{"compound": "IrCoPbO₆", "space_group": "P3̄1c, #163", "method": "PBEsol+DMFT", "calculated bandgap [eV]": 0.00}
{"compound": "Ag₂GeS₂Te", "space_group": "Imm2, #44", "system": "+1.5% shear strain between [001] and [100]", "method": "r²SCAN", "strain energy Es [meV/atom]": 0.294, "shearing stress [GPa]": 0.252}
{"compound": "Sn₃SSe₂Te₃", "space_group": "P3m1, #156", "method": "rev-vdW-DF2", "ΔHf [eV per atom]": -0.21}
{"compound": "orthorhombic Ag₃Sn", "method": "GGA-PBEsol", "atomic volume [Å³ per atom]": 18.0, "experiment": "volume = 18.49 Å³/atom (diffraction)"}
{"compound": "Rb3ReO4", "space_group": "Imm2", "system": "-1.2% uniaxial strain along [001]", "method": "r²SCAN", "onset of the high-absorption region (α ≥ 10/μm) [eV]": 3.399, "power reflection coefficient at 589 nm [%]": 12.71, "refractive index n (λ = 589 nm)": 2.108, "optical constant k at λ = 589 nm": 0.023, "refractive index n (λ = 193 nm)": 1.290, "optical constant k at λ = 193 nm": 0.705}
{"compound": "CrAu₂", "space_group": "Pnma, #62", "method": "GGA-PBEsol", "remark": "not the ground state", "mean density of states in a window of roughly ±0.4 eV centred on EF [states/eV per atom]": 0.848, "spin polarisation of the electronic states near the Fermi level [%]": 46.29, "G_VRH [GPa]": 41.78, "Hill Young's modulus EH [GPa]": 114.1, "largest local spin magnetic moment μ_spin [Bohr magnetons]": 3.535, "isotropic Poisson ratio (VRH)": 0.365}
{"compound": "xenon", "space_group": "Fm3̄m, #225", "method": "DD-r²SCANH", "calculated bandgap [eV]": 10.07, "experiment": "Xe (solid): band gap = 9.3 eV (solid, at zero pressure)"}
{"compound": "lanthanum fluoroselenide", "space_group": "P6₃/mmc, #194", "system": "+2% biaxial strain in the (0001) plane", "method": "GGA-PBEsol", "min. optical phonon freq. at Γ (imag. as negative) [cm-1]": 76.98, "⟨ε∞⟩": 6.502, "zero-frequency electronic refractive index (directional average)": 2.550}